## W2Ru5 [R-3m], (0001) in-plane biaxial strain of +2.4%
HSE06 hybrid DFT results
density of electronic states g(E) within roughly 0.2 eV on either side of the Fermi level: 0.798 states/eV per atom
ΔE vs. the undeformed cell: 28.71 meV atom⁻¹
mean in-plane stress (negative in compression): 13.51 GPa

## Ga3Al3Sb2PAs3 [Cm]
HSE06 hybrid DFT results
a: 7.091 Å
b-axis length: 12.29 Å
c-axis lattice parameter: 7.093 Å
crystal density: 4.496 g/cm^3
average nearest-neighbour interatomic distance: 2.454 Å
angle β between the conventional lattice vectors a and c: 109.4 degrees

## In2Ga3Al2P7 [R3m], +0.75% [1-100] uniaxial strain
r2SCAN meta-GGA results
calculated minimum vertical band gap: 1.452 eV

## LaPd3B [Pm-3m]
r2SCAN meta-GGA results
formation enthalpy: -0.57 eV/atom

## Ta4V [I4/m]
r2SCAN meta-GGA results
mean atomic volume: 17.2 Å^3/atom

## LaAlTeSe [Pm], -0.75% [010] uniaxial strain
DFT (PBEsol) results
ΔE vs. the undeformed cell: 0.339 meV atom⁻¹
tension-positive uniaxial stress: -0.539 GPa

## CuAgHgSnTe4 [I-4], (001) in-plane biaxial strain of +0.75%
HSE06 hybrid DFT results
calculated minimum vertical band gap: 0.216 eV

## dibarium silicate (Ba2SiO4) [P2_1/m], (100) in-plane biaxial strain of -1.2%
r²SCAN50 results
calculated E_g: 9.23 eV

## L21 Co2FeSi
HSEsol results
bulk modulus B_0: 239 GPa

## Cd3HgTe4 [Fmm2], -0.75% [110] uniaxial strain
r2SCAN meta-GGA results
conduction-band effective mass: 0.06 mₑ

## CdCr2Te4 [Fd-3m]
DFT (PBEsol) results
crystal density: 6.369 g/cm^3
average nearest-neighbour interatomic distance: 2.722 Å
a: 11.49 Å
average nearest-neighbor distance at the 4-coordinate Te site: 2.730 Å

## MoGa2 [P6_222], (0001) biaxial strain, ε_∥ = +1.5%, ε_⊥ = 0
DFT (PBEsol) results
density of electronic states g(E) within roughly 0.4 eV on either side of the Fermi level: 0.453 states/eV per atom
ΔE vs. the undeformed cell: 7.967 meV atom⁻¹
mean in-plane stress (negative in compression): 4.833 GPa

## SrPdZnAsSb [P4/nmm]
DFT (PBEsol) results
mean atomic volume: 21.7 Å^3/atom

## Cr5Ru3 [Cmmm]
LDA (VWN) results
magnetic moment: 0.00 μB/atom

## Hf4TiMo [Amm2]
WC results
remark: doubtful: it includes the strain energy of another functional's geometry
formation enthalpy: 0.03 eV/atom

## CeAs5 [P2_1/m], at 4.5 GPa
HISS results
density of electronic states g(E) within roughly 0.4 eV on either side of the Fermi level: 0.151 states/eV per atom
maximum site-projected spin moment: 0.974 μ_B

## cubic CaSiO3 perovskite [Pm-3m]
DFT (PBEsol) results
conduction-band effective mass: 0.38 mₑ

## FeCo4Ni8 [C2/m], at 2 GPa
r2SCAN meta-GGA results
magnetic moment: 1.21 μB/atom

## Sc5PBi4 [Immm]
PET-OMat-S (machine-learned potential) results
remark: without LO-TO splitting
top zone-centre optical mode: 275 cm^-1

## LaScAl2O6 [P-3m1], +0.5% uniaxial strain along [11-20]
optB88-vdW results
ΔE vs. the undeformed cell: 0.111 meV atom⁻¹
tension-positive uniaxial stress: 0.585 GPa

## C18H8N4O2 [C2/m]
r²SCAN+D3(BJ) results
mean atomic volume: 9.6 Å^3/atom
experimental value: volume = 10.04 Å³/atom (296 K, diffraction)

## C8H7Cl4N2O2 [P2_1/m], at 1.5 GPa
r²SCAN+D3(BJ) results
lowest q = 0 optical phonon frequency ν_opt (minus sign if imaginary): 40.39 cm^-1

## Co4AsP3O4 [Cm]
PET-MAD-S 1.6 (machine-learned potential) results
mean atomic volume: 10.9 Å^3/atom

## Mg2InBi5 [I4/mmm]
DFT (PBEsol) results
density of electronic states g(E) within roughly 0.2 eV on either side of the Fermi level: 0.600 states/eV per atom
elastic constant C13: 49.09 GPa
elastic constant C33: 45.07 GPa
elastic constant C44: 9.81 GPa

## Pd3Ag2Bi [Cmmm]
DFT (PBEsol) results
formation enthalpy: -0.15 eV/atom

## Rb2MoOCl5 [I4mm], (110) in-plane biaxial strain of +2%
DD-r²SCANH results
calculated E_g: 4.68 eV

## W2SSeTe2 [P3m1]
N12-SX results
remark: doubtful
calculated E_g: 0.63 eV

## WCoNi6 [Fmmm]
HSE06 hybrid DFT results
density of electronic states g(E) within roughly 0.2 eV on either side of the Fermi level: 0.382 states/eV per atom
spin polarisation in the vicinity of the Fermi level: 4.00 %
maximum site-projected spin moment: 2.193 μ_B

## Ni5PbSi [P4/mmm], at the lattice parameters of Ni5GeSi
TM results
density of electronic states g(E) within roughly 0.2 eV on either side of the Fermi level: 0.205 states/eV per atom

## C18H10S4 [P-1]
r²SCAN+rVV10 results
conduction-band effective mass: 2.16 mₑ

## MnOBr [Pmmn]
HSE06 hybrid DFT results
remark: doubtful: it includes the strain energy of another functional's geometry
formation enthalpy: -1.39 eV/atom

## Ag3PSe4 [P-43m]
SG4 results
density of electronic states g(E) within roughly 0.2 eV on either side of the Fermi level: 0.177 states/eV per atom
VRH shear modulus G: 10.18 GPa
modulus of elasticity (Hill average): 28.80 GPa
elastic constant C11: 64.38 GPa
elastic constant C12: 52.19 GPa
elastic constant C44: 14.36 GPa